Calculated properties

Sr2Pd3P3 in Immm, #71 / r2SCAN / formation energy -1.01 eV per atom
Ti2Co2Pd in P4/mbm, #127 / HSE06 / density of states within about 0.2 eV of the Fermi level 0.680 states/eV per atom
potarite (PdHg) / LDA / volume 16.4 Å³ per atom; vs measured: volume = 16.95 Å³/atom (diffraction)
BaV2CoO8 in P-3 / LDA / magnetic moment 0.08 μB per atom
CaAu2Zn5 in Immm, #71, neutral point defect Au_Zn (10-fold site), 24-atom host supercell / r2SCAN / density of states within about 0.4 eV of the Fermi level 0.366 states/eV per atom
Li2TeI6, neutral Li vacancy in a sheet, 63-atom cell / r2SCAN / net spin moment of the cell 1 μB / largest spin moment on one atom 0.056 μB
V5MoMn4 in P4/mmm, #123, (101) facet, thickness t = 11.3 Å / HISS / work function 3.97 eV
Hf3Zr3TiN8 in R-3m, #166, neutral point defect C_i, pure-element reservoirs, 60-atom supercell / PBEsol (remark: doubtful) / formation energy 3.62 eV
SrLa5Au6 in Cmmm, #65 / SG4 / density of states within about 0.4 eV of the Fermi level 0.856 states/eV per atom
VMoC in P3m1, (11-20) surface, 4.4 Å film / MACE-MPA-0 (machine-learned potential) / surface energy 2.92 J/m²
La3ScI4Br4 in Cm / HSE06+D3(BJ) / formation energy -1.92 eV per atom
NbVMn2, (110) film, about 10 Å thick / rev-vdW-DF2 / density of states within about 0.2 eV of the Fermi level 0.850 states/eV per atom
Cs3H2F in Immm, (001) surface, 19.6 Å film / PET-MAD-S 1.6+D3(BJ) (machine-learned potential) / surface energy 0.31 J/m²
Ga5N2PAs2 in R3m, #160, (11-20) facet, thickness t = 5.5 Å / r2SCAN (remark: doubtful: the cell's symmetry or starting geometry may have kept it from a lower structure) / theoretical band gap 0.90 eV
Ir5Pt in P4/mmm, (101) surface, 10.6 Å film / r²SCAN+SOC (remark: doubtful: it includes the strain energy of another functional's geometry) / surface energy 2.66 J/m²
Mg5Rh4Pt in P4/mmm, #123 / PET-MAD-S 1.6 (machine-learned potential) / volume 14.8 Å³ per atom
ZrTa2Nb3 in P4/mmm, #123, neutral point defect N_i, pure-element reservoirs, 24-atom supercell / PET-MAD-S 1.6 (machine-learned potential) / formation energy -3.78 eV
Sr2CaAg2 in P4/mbm, #127, point defect Y_Sr, on 1 of 12 sublattice sites / HISS / density of states within about 0.4 eV of the Fermi level 0.600 states/eV per atom
Mn5FeCo6 in Cmmm, (010) surface, 6.0 Å film / r2SCAN / density of states within about 0.2 eV of the Fermi level 0.521 states/eV per atom / spin polarisation near the Fermi level -25.57 % / largest spin moment on one atom 3.695 μB
KCuH2 in C2/m, (110) surface, 12.5 Å film / HSE06 / theoretical band gap 2.62 eV
zinc-blende SnC in F-43m / LAK / volume 16.6 Å³ per atom
Ir3B2 in Fdd2, #43, (010) facet, thickness t = 9.0 Å / r²SCAN+SOC / density of states within about 0.2 eV of the Fermi level 0.639 states/eV per atom
Fe2Pd8Ag, (100)-cut slab, approximately 13 Å thick, indexed in the ordered unit cell, with Ru on the outermost Fe sites / r2SCAN / magnetic moment 0.80 μB per atom
NaPoSe2 in I41/amd, #141 / r²SCAN+D3(BJ)+SOC / density of states within about 0.2 eV of the Fermi level 0.240 states/eV per atom
WRh2Cu, (100)-cut slab, film thickness ca. 8 Å, Miller indices {110} in the underlying tetragonal lattice, Ag substitution at the outermost Cu positions / PBEsol / mean distance to the nearest neighbour 2.576 Å / height between the outermost atoms 6.375 Å / distance from a replaced site to the nearest atom of the rest of the film 2.812 Å
DyAgSi in P-62m / PBEsol / magnetic moment 1.61 μB per atom
Zr2InSn in P4/mmm, #123 / r²SCAN+rVV10 / density of states within about 0.4 eV of the Fermi level 0.496 states/eV per atom
ScAg3Zn8 in P3m1, #156 / r2SCAN / volume 15.4 Å³ per atom
Y2ScNiZn2 in P2/m / HISS / density of states within about 0.4 eV of the Fermi level 0.505 states/eV per atom / energy of mixing from Sc3NiZn2 and Y3NiZn2 in the Cmmm structure 26.89 meV/atom
HfTeH2 in R3m, #160, point defect As_Te, on 1 of 16 sublattice sites / r2SCAN (remark: doubtful) / substitution energy 0.70 eV
Hf2V2C3 in C2/m, (001) surface, 5.0 Å film / r2SCAN / density of states within about 0.2 eV of the Fermi level 0.876 states/eV per atom
ordered Zr0.5Ti0.5I2 in Cm, #8, isolated sheet, 2 monolayers / r²SCAN+D3(BJ) / mean distance to the nearest neighbour 2.857 Å / height between the outermost atoms 11.63 Å / mean spacing of the layers 7.388 Å